| Compound | Symmetry | Case | Method | Remark | Result | experiment |
|---|---|---|---|---|---|---|
| Ta₂Se₃ | P2₁/m | +2.4% biaxial (100) strain at constant perpendicular cell length | r2SCAN+SOC | - | calculated VBM–CBM gap 0.00 eV | - |
| Hf₂SnZrSe₈ | P3m1 | - | vdW-DF-cx | - | average electron effective mass 0.45 m0 | - |
| Ca₂InSn | P4/mmm | - | PET-OMat-S (machine-learned potential) | - | lowest ω_opt(Γ) (< 0 if imaginary) 47.03 cm-1 | - |
| Ga2Sc2BN5 | Imm2 | on the lattice of Ga2Al2BN5 | r2SCAN | - | lowest ω_opt(Γ) (< 0 if imaginary) -144.7 cm-1 | - |
| D019 Fe₃Ga | P6₃/mmc | (101̄0)-plane biaxial strain: +0.8% | PBEsol | - | density of states within about 0.2 eV of the Fermi energy 0.745 states/eV per atom; spin polarisation in the vicinity of the Fermi level 4.81 %; maximum site-projected spin moment 2.211 Bohr magnetons; E_strain 1.191 meV atom⁻¹; average in-plane normal stress (+ tensile, − compressive) 2.270 GPa | unstrained Fe3Ga (Fm-3m): ordered moment 2.5 μB (for Fe) |
| Mo2P3 | P-6m2 | +2.25% biaxial strain in the (0001) plane, other dimensions held | HSE06 | without LO-TO splitting | highest optical phonon frequency at Γ 558 cm-1 | - |
| PtAuZn | I4mm | - | PBEsol | - | lowest ω_opt(Γ) (< 0 if imaginary) 76.19 cm-1; basal-plane ρe-ph at room temperature 4.857 μΩ-cm; phonon-induced electrical resistivity in the c direction at room temperature 4.734 μΩ-cm; λ 0.207; mean free path of electrons at room temperature 21.62 nm | - |
| Sc₄NiPt₃Sb₄ | P4̄3m | - | r2SCAN | - | average electron effective mass 0.88 m0 | - |
| MgSe | R3m | uniaxial strain ∥ [11̄00]: +3% | PBEsol+D3(BJ) | - | E_strain 2.888 meV atom⁻¹; uniaxial normal stress (compression negative) 1.208 GPa | - |
| Zn₄CdS₃Se₂ | I4mm | - | r2SCAN | - | volumetric mass density 5.366 g/cm³; average nearest-neighbor distance ⟨dNN⟩ 2.408 angstrom; lattice parameter along the a axis 3.554 angstrom; c 30.78 angstrom; average nearest-neighbor distance at the 6-coordinate Zn site 2.693 angstrom | - |
| Cu₅Ge | R32 | - | PBEsol | - | lowest ω_opt(Γ) (< 0 if imaginary) 108.4 cm-1 | - |
| Ta₂NbWO₆ | R3 | - | PBEsol | - | frequency of the highest optical mode at Γ in the computed cell 606.9 cm-1 | - |
| W₃VCN | Imm2 | (010)-plane biaxial strain: +1.5% | r2SCAN+rVV10 | - | density of states within about 0.2 eV of the Fermi energy 0.387 states/eV per atom | - |
| HBr phase III | - | under an applied pressure of 0.5 GPa | GW (G0W0@PBE) | - | calculated smallest valence-to-conduction band gap at the same k-point 7.274 eV | - |
| GeSn₂Si | Cm | - | HSE06 | - | volume 29.5 Å³ per atom | - |
| ZrSe₂Cl₂ | P1̄ | - | PET-OMAD-S+D3(BJ) (machine-learned potential) | - | volume 23.1 Å³ per atom | - |
| LiTiRhPb | F4̄3m | - | BLYP | doubtful | directionally averaged hole effective mass (harmonic mean) 0.980 m0 | - |
| cubic TiS₂ | - | - | r2SCAN | doubtful | lowest ω_opt(Γ) (< 0 if imaginary) -58.20 cm-1 | - |
| Mg₂Sb₂S₄BrCl | Cm | - | mBEEF | - | calculated VBM–CBM gap 2.23 eV | - |
| HfVGa | Imma | - | r2SCAN | - | E_f -0.37 eV per atom | - |
| Cr₂AlB₂ MAB phase | - | - | PBEsol | - | calculated VBM–CBM gap 0.00 eV | - |
| Ca2Rh3Ni | R-3m | -2% uniaxial strain along [1-100] | HSE06 | - | calculated VBM–CBM gap 0.00 eV | - |
| GaB₂P₃ | Imm2 | - | MS-PBEl | - | directionally averaged hole effective mass (harmonic mean) 0.297 m0 | - |
| Ca₂ZnF₆ | P3̄m1 | - | mBEEF | doubtful | directionally averaged hole effective mass (harmonic mean) 2.346 m0 | - |